DFT results

rocksalt NiO by PBEsol → volume 9 Å³/atom; vs lab value: volume 9.12 Å³/atom (diffraction)
α-LiAlO2 in R-3m by rigid-ion Morse (force field) → volume 8 Å³/atom; vs lab value: LiAlO2 (P41212): volume 10.52 Å³/atom (diffraction)
ordered Si₀.₅Ge₀.₂₅Sn₀.₂₅ in #156 by PET-OMat-S (machine-learned potential) → volume 25 Å³/atom
Co3Mn in Pm-3m by PET-OMat-S (machine-learned potential) → volume 10 Å³/atom
CdZnMgO₃ in #8 by SevenNet-l3i5 (machine-learned potential) → volume 14 Å³/atom
ordered YSc₀.₅Ga₀.₅N₂ in #160 by PET-OMAD-S (machine-learned potential) → volume 12 Å³/atom
W₂RuZr₃Si₃ in #38 by MACE-MPA-0 (machine-learned potential) → volume 16 Å³/atom
ZnBeGe₂As₂P₂ in #5 by LDA → volume 19 Å³/atom